1. chalcopyrite CuInTe₂: DFT-PBE effective isotropic shear modulus μ 19.5 GPa, isotropic Young's modulus 50.7 GPa, orientation-averaged Poisson's ratio 0.302, elastic stiffness coefficient c11 59.1 GPa, elastic stiffness coefficient c12 35.1 GPa, elastic stiffness coefficient c13 34.4 GPa [lab value: Young's modulus = 64 GPa (chalcopyrite, ultrasound), Poisson's ratio = 0.313]
2. Ba3Dy2P4S16 [Pbcn]: HSEsol lattice parameter a 18.987 Å, length of lattice vector b 10.224 Å, length of lattice vector c 12.540 Å [lab value: a = 19.112, b = 10.265, c = 12.602 Å (293 K, diffraction, on the paper's own axes)]
3. rock-salt AgBr [Fm3̄m]: optB88-vdW lattice parameter a 5.802 Å [lab value: a = 5.77 Å (sodium chloride structure, 298 K)]
4. alpha-AgGaO₂: rev-vdW-DF2 bulk modulus K 145 GPa [lab value: bulk modulus = 172 GPa (delafossite, powder, high-pressure X-ray diffraction)]
5. Ge2 Os1 [C2/m]: revTPSS enthalpy of formation -0.2 eV/atom
6. tetragonal BaMoO₄, on the r2SCAN structure: RPA enthalpy of formation -2.6 eV/atom [lab value: formation enthalpy = -373.8 kcal/mol (298 K)]
7. rock-salt TiN [Fm3̄m]: vdW-DF3-opt2 TO phonon frequency at Γ 530 cm-1
8. FeSi-type OsSi [P213]: rVV10 enthalpy of formation -0.2 eV/atom [lab value: formation enthalpy = -65.2 kJ/mol (298 K)]
9. BaCrO4 [Pnma]: AM05 calculated electronic band gap 2.9 eV [lab value: band gap = 2.63 eV (powder, UV-visible diffuse reflectance)]
10. F3 Mn1 Na1 [Pnma]: BEEF-vdW calculated direct band gap 2.96 eV
11. wolframite-type FeWO₄: r2SCAN+D3 (remark: D3 may have made this false) enthalpy of formation -2.1 eV/atom [lab value: formation enthalpy = -274.1 kcal/mol, or -1.981 eV/atom (298 K)]
12. Eu1 Ge1 S4 Zn1 [Fddd]: PBE0 μ_spin(Eu) 6.93 Bohr magnetons
13. Al14 Ca12 O33 [I4̄], on the r2SCAN structure: r2SCANh calculated direct band gap 2.96 eV [lab value: Al14 Ca12 O33 (I-43d): band gap = 7.0 eV (stoichiometric insulating C12A7, approximate)]
14. cubic Tl₂Cd₂(SO₄)₃: r2SCAN+rVV10, corrected for spin-orbit coupling enthalpy of formation -1.5 eV/atom
15. H1 K1 O1 [P2₁/c]: r2SCAN+D4 calculated electronic band gap 4.6 eV
16. orthorhombic CsPbBr3 [Pnma]: vdW-DF-cx lattice parameter a 8.425 Å, length of lattice vector b 11.735 Å, length of lattice vector c 7.941 Å [lab value: a = 5.874 Å (perovskite, on the paper's own axes)]
17. C14 ScMn2 [P63/mmc]: optB88-vdW μ_spin(Mn) 1.48 Bohr magnetons
18. skutterudite PrRu₄P₁₂: OFR2 enthalpy of formation -0.7 eV/atom
19. rock-salt CaS [Fm3̄m]: DFT-r2SCAN cohesive energy (E_c) 4.98 eV/atom [lab value: cohesive energy = 4.79 eV per atom (heats of formation)]
20. Co2 Si1 Ti1 [Fm3̄m]: LAK enthalpy of formation -0.5 eV/atom [lab value: formation enthalpy = -245 kJ/mol (give or take 0.018, at 298 K, by direct synthesis calorimetry)]
21. H1 Na1 [Fm3̄m]: DFT-HSE06 enthalpy of formation -0.2 eV/atom [lab value: formation enthalpy = -56.275 kJ/mol (298.15 K)]
22. Ti₂SnC MAX phase: vdW-DF2 bulk modulus K 112 GPa [lab value: bulk modulus = 152 GPa (211 MAX phase, hexagonal, powder, 300 K, high-pressure synchrotron XRD in DAC)]
23. Na2 O7 W2 [Cmce]: B3LYP (remark: of the electrons alone, at long wavelengths) n 1.71, birefringence 0.174
24. C15 YRh₂: MACE-MPA-0 (a learned potential that was trained on PBE), at its own relaxed structure and not DFT's atomic volume 18 Å^3/atom [lab value: volume = 17.56 Å³/atom (diffraction)]